HISS run on CdI2-type SiS2 (#164), atomically thin sheet, 1-layer slab finished: calculated bandgap energy = 2.74 eV
HSE06 run on In3S4 (#141) finished: near-Fermi-level density of states (DOS, window half-width ≈ 0.4 eV) = 0.292 states/eV per atom
MACE-MPA-0 (machine-learned potential) run on ULiO3 (#161), substitutional Pb on the Li site, 1/8 substitution finished: ΔE_sub = 3.73 eV
HSE03 run on GaCoSc2 (#123), neutral Sc vacancy, supercell size: 32 atoms finished: near-Fermi-level density of states (DOS, window half-width ≈ 0.4 eV) = 0.380 states/eV per atom, spin polarisation of the electronic states near the Fermi level = 27.75 %, net μ_spin per cell = 7.839 Bohr magnetons, maximum local spin moment = 1.740 Bohr magnetons
r2SCAN+D3(BJ)-ATM run on AgCu3Au4Sn4 (C2/m), (010) surface, 6.5 Å film finished: calculated bandgap energy = 0.00 eV
r2SCAN+SOC run on WSc7Si16 (#2), two dopants in close proximity (remark: doubtful: it includes the strain energy of another functional's geometry) finished: pair binding energy (negative = bound) = -0.065 eV
PBEsol+D3 run on SnO2(001) surface (#62), 11.3 Å slab (remark: doubtful: it includes the strain energy of another functional's geometry) finished: specific surface energy = 0.90 J/m2
PBEsol run on Ru10CrV (#1) finished: volume per atom = 13.1 Å³/atom
LDA run on Ca2PtPd3Al4 (P-4m2), neutral Pd-on-Pt antisite, 40-atom cell, from the pure elements (remark: doubtful: it includes the strain energy of another functional's geometry) finished: ΔEf = 0.47 eV
HSEsol run on NbS3-I, substitutional vanadium on the Nb site (site 1 of 2), 1/8 substitution finished: calculated largest gap near EF = 1.058 eV, calculated HOMO-LUMO gap = 1.058 eV [expt.: undoped NbS3 (P-1): band gap = 1.0 eV (photoconduction edge)]
vdW-DF3-opt2 run on WO2 (#225) finished: near-Fermi-level density of states (DOS, window half-width ≈ 0.2 eV) = 1.474 states/eV per atom, mean magnitude of the group velocity on the Fermi surface = 2.021 10⁵ m/s
LDA run on LiNbO3-type SnZnO3 (#161), substitutional Ta on the Zn site, 1/8 substitution (remark: doubtful: it includes the strain energy of another functional's geometry) finished: ΔE_sub = -1.37 eV
r2SCAN run on VCs2F4 (#139), substitutional O on the F site (next to 1 V), 1/20 substitution (remark: not the ground state) finished: lattice parameter a = 4.245 Å, c-axis lattice parameter = 14.77 Å, relative variation of the volume per atom = -0.557 %
HSE06 run on LiWF6 (Fm-3m), Na substituting for Li, 1 in 4 (remark: doubtful: the average over energy may be far from the value at the Fermi level itself, and can even change the other way) finished: near-Fermi-level density of states (DOS, window half-width ≈ 0.4 eV) = 0.378 states/eV per atom
MACE-MPA-0 (machine-learned potential) run on InCuPdTi (#216) (remark: without LO-TO splitting) finished: highest optical phonon frequency at Γ = 170 1/cm
HSE06 run on MgCdS2 (P3m1), neutral Cd-on-Mg antisite (site 2 of 2), 32-atom cell finished: calculated largest gap near EF = 2.849 eV, calculated HOMO-LUMO gap = 2.849 eV
r2SCAN+rVV10 run on SrSc2O4 (Fd-3m), Hg substituting for Sc, 1 in 8 finished: ΔE_sub = 9.80 eV
SevenNet-0 (machine-learned potential) run on TiNi5As (P4/mmm), neutral As-on-Ni antisite (10-fold site), 28-atom cell, from the pure elements finished: ΔEf = 0.86 eV
r2SCAN run on SnPd5Se (#123), substitutional Mn on the Sn site, 1/4 substitution finished: near-Fermi-level density of states (DOS, window half-width ≈ 0.4 eV) = 0.490 states/eV per atom, spin polarisation of the electronic states near the Fermi level = -0.91 %, net μ_spin per cell = 4.956 Bohr magnetons, maximum local spin moment = 4.439 Bohr magnetons
PBEsol run on Ca2Mg3Ga (R-3m), Si substituting for Ga, 12.5% Si finished: near-Fermi-level density of states (DOS, window half-width ≈ 0.4 eV) = 0.626 states/eV per atom
r2SCAN run on Ti4SrBa5O14 (#38) finished: calculated bandgap energy = 2.31 eV
LDA run on Co2ZrSi2 (I4/mmm), Sc substituting for Co, 1 in 10 finished: near-Fermi-level density of states (DOS, window half-width ≈ 0.4 eV) = 0.589 states/eV per atom
HSE06 run on LaZnAl2Si (I4mm), neutral La vacancy, 25-atom cell finished: near-Fermi-level density of states (DOS, window half-width ≈ 0.4 eV) = 0.342 states/eV per atom
PET-OMat-S (machine-learned potential) run on Y6SiTe3S2 (#12) finished: modulus of rigidity (Hill average) = 36.78 GPa, Hill-averaged Young's modulus = 93.29 GPa, Poisson's ratio (Voigt–Reuss–Hill average) = 0.268, longitudinal sound velocity vl (polycrystalline) = 4.637 km/s, transverse elastic wave velocity in the polycrystal = 2.610 km/s, Debye temperature ΘD from the average sound velocity = 292.4 K